crystal	space group	theory	remark	result	observed
monoclinic LaAgTe2	P2_1/c, no. 14	DFT-HSE06	-	theoretical minimum direct energy gap 1.37 eV; density ρ 6.89 g/cm3	-
rhombohedral CaMgN2	R-3m, no. 166	DFT-r2SCAN	-	theoretical minimum direct energy gap 1.36 eV	-
Sr2HfO4	Pbca	DFT-HSE06	-	theoretical minimum direct energy gap 5.74 eV	-
orthorhombic SrLa2O4	Pnma, no. 62	DFT-HSE06	-	theoretical minimum direct energy gap 4.75 eV; theoretical E_g (with SOC) 4.66 eV	-
tetragonal ZnBeTe2	I-42d, no. 122	HSE06+D3	-	theoretical minimum direct energy gap 2.72 eV; theoretical E_g (with SOC) 2.36 eV; density ρ 5.66 g/cm3; formation energy with respect to competing phases 8 meV per atom	-
monoclinic LiLa2VO6	P2_1/c, no. 14	DFT-HSE06	-	theoretical minimum direct energy gap 3.29 eV	-
cubic (SF3)(BF4)	I23, no. 197	DFT-HSE06	-	theoretical minimum direct energy gap 7.88 eV	-
tetragonal Be2GeS4	I-4, no. 82	DFT-HSE06	-	theoretical minimum direct energy gap 3.37 eV; density ρ 2.98 g/cm3; formation energy with respect to competing phases 58 meV per atom	-
Mg5CdS6	C2/m	DFT-r2SCAN	-	theoretical minimum direct energy gap 2.67 eV	-
Bi2MgTiO6	R3	HSEsol	-	theoretical minimum direct energy gap 4.08 eV; theoretical E_g (with SOC) 3.64 eV; density ρ 7.96 g/cm3; formation energy with respect to competing phases 13 meV per atom	-
hexagonal Rb2HfGe3O9	P6_3/m, no. 176	r2SCANh	-	theoretical minimum direct energy gap 5.53 eV; density ρ 4.98 g/cm3	-
2H-LiNbS2	P63/mmc	DFT-HSE06	-	theoretical minimum direct energy gap 1.95 eV	-
monoclinic RbAlSi7P2	P2_1/m, no. 11	DFT-HSE06	-	theoretical minimum direct energy gap 1.03 eV; density ρ 2.59 g/cm3; formation energy with respect to competing phases 51 meV per atom	-
triclinic Pb3CrO6	P-1, no. 2	DFT-HSE06	-	theoretical minimum direct energy gap 2.66 eV; density ρ 7.26 g/cm3; formation energy with respect to competing phases 9 meV per atom	-
orthorhombic CsDy3Se5	Pnma, no. 62	DFT-HSE06	4f levels left out	theoretical minimum direct energy gap 2.05 eV	-
ZnS	P42/mnm	DFT-HSE06	-	theoretical minimum direct energy gap 3.42 eV; density ρ 3.85 g/cm3; formation energy with respect to competing phases 43 meV per atom	ZnS (phase not stated): density = 4.087 g/cm³ (298 K); ZnS (sphalerite, F-43m): band gap = 3.7 eV (0 K)
orthorhombic FeSeS	Pbca, no. 61	DFT-HSE06	-	theoretical minimum direct energy gap 2.26 eV	-
CsLa2ZnTe4I	I4/mcm	DFT-HSE06	-	theoretical minimum direct energy gap 1.76 eV	-
Cs3Lu2Ge3TaTeO16	Cm	r2SCANh	-	theoretical minimum direct energy gap 4.97 eV; density ρ 4.59 g/cm3; formation energy with respect to competing phases 22 meV per atom	-
tetragonal ZnGa2GeN4	I-4, no. 82	DFT-HSE06	-	theoretical minimum direct energy gap 2.83 eV; theoretical E_g (with SOC) 2.83 eV	ZnGa2GeN4 (alloy, P63mc): band gap = 3.02 eV
trigonal Sr9Y2O12	P-3m1, no. 164	DFT-HSE06	-	theoretical minimum direct energy gap 4.98 eV	-
monoclinic Be3Si6H8F6	C2, no. 5	DFT-HSE06	-	theoretical minimum direct energy gap 3.23 eV	-
ZrSBr	F-43m	DFT-r2SCAN	-	theoretical minimum direct energy gap 0.52 eV	-
tetragonal ordered Mg0.5Zn0.5Te	I-42d, no. 122	DFT-HSE06	-	theoretical minimum direct energy gap 2.79 eV; theoretical E_g (with SOC) 2.50 eV	-
Ge2TeI2	R-3m	DFT-HSE06	-	theoretical minimum direct energy gap 1.67 eV	-
monoclinic Al4SiO8	C2/m, no. 12	DFT-HSE06	-	theoretical minimum direct energy gap 6.68 eV	Al4SiO8 (mullite, Pbam): band gap = 7.7 eV (single crystal, electron energy loss)
triclinic NF3·3HF	P1, no. 1	DFT-HSE06	-	theoretical minimum direct energy gap 9.10 eV	-
orthorhombic TaO(AsO4)	Pnma, no. 62	DFT-HSE06	-	theoretical minimum direct energy gap 4.78 eV; theoretical E_g (with SOC) 4.72 eV; density ρ 5.06 g/cm3; formation energy with respect to competing phases -78 meV per atom	-
Y2Hf2O7 pyrochlore	-	DFT-HSE06	-	theoretical minimum direct energy gap 4.80 eV; theoretical E_g (with SOC) 4.72 eV	-
orthorhombic Pt7I8Br6	Cmce, no. 64	DFT-HSE06	-	theoretical minimum direct energy gap 0.56 eV; theoretical E_g (with SOC) 0.54 eV	-
cubic PtSnS	P2_13, no. 198	DFT-HSE06	-	theoretical minimum direct energy gap 1.48 eV; density ρ 9.97 g/cm3; formation energy with respect to competing phases -83 meV per atom	PtSnS (orthorhombic): density = 10.06 g/cm³ (X-ray density)
tetragonal Fe2GeS4	I-4, no. 82	DFT-HSE06	-	theoretical minimum direct energy gap 2.45 eV	Fe2GeS4 (Pnma): band gap = 1.36 eV (direct)